Formula; Symmetry; Case; Functional; Remark; Result; expt.
Ga3Al5As8; P3m1; +2.4% biaxial strain in the (11-20) plane; r2SCAN; -; "unit-cell parameter a 4.062 Å; lattice parameter c 26.98 Å; ρ_calc 4.140 g/cm³; mean nearest-neighbour distance 2.471 Å; shortest As–X distance (X in the first shell) 2.469 Å; d_max from As to its first coordination shell 2.513 Å"; -
rhombohedral Co₃AlSnS₂; R-3m; -; PBEsol; -; formation energy from the elements -0.50 eV atom⁻¹; -
monoclinic titanium orthosilicate (TiSiO₄); P2; -; MACE-MPA-0 (machine-learned potential); without LO-TO splitting; maximum zone-center phonon frequency (no LO-TO splitting) 1044 cm-1; -
cubic perovskite cesium cadmium fluoride; -; -; PET-OMat-S (machine-learned potential); -; mean atomic volume 19.0 A^3/atom; -
trigonal Sr₂GeMnO₆; P-3m1; -; PBEsol; "not the ground state; without LO-TO splitting"; maximum zone-center phonon frequency (no LO-TO splitting) 668 cm-1; -
orthorhombic ZnCdCu₂F₈; Cmme; -; PBE; doubtful; hole effective mass (harmonic mean over directions) 1.980 mₑ; -
tetragonal Cs₂SiCl₂F₄; I4/mmm; -0.5% (110) biaxial strain; HSE06@PBE; -; computed Eg (direct) 6.996 eV; -
rhombohedral InGa₂AlO₆; R3; -2.4% (0001) biaxial strain; PBE; doubtful; hole effective mass (harmonic mean over directions) 3.016 mₑ; -
trigonal GaAlNP; P3m1; under biaxial strain of +2% in the (0001) plane, other dimensions fixed; PBEsol; -; "strain energy 9.954 meV atom⁻¹; mean in-plane stress σ∥ (positive = tensile) 5.131 GPa"; -
rock-salt aluminum nitride; -; P = 10 GPa; PBEsol; -; bulk modulus B0 304 GPa; AlN (Fm-3m) at ambient pressure: bulk modulus = 295 GPa (powder, diamond anvil cell equation of state)
TiV2NbO8; C2/m; -0.5% biaxial strain in the (010) plane; PBE; -; "unit-cell parameter a 9.295 Å; b-axis length 5.938 Å; lattice parameter c 4.649 Å; ρ_calc 4.797 g/cm³; mean nearest-neighbour distance 1.962 Å; shortest V–X distance (X in the first shell) 1.955 Å"; -
rhombohedral Mg₂SnSiO₆; R3; -; rigid-ion Morse (force field); -; mean atomic volume 10.3 A^3/atom; -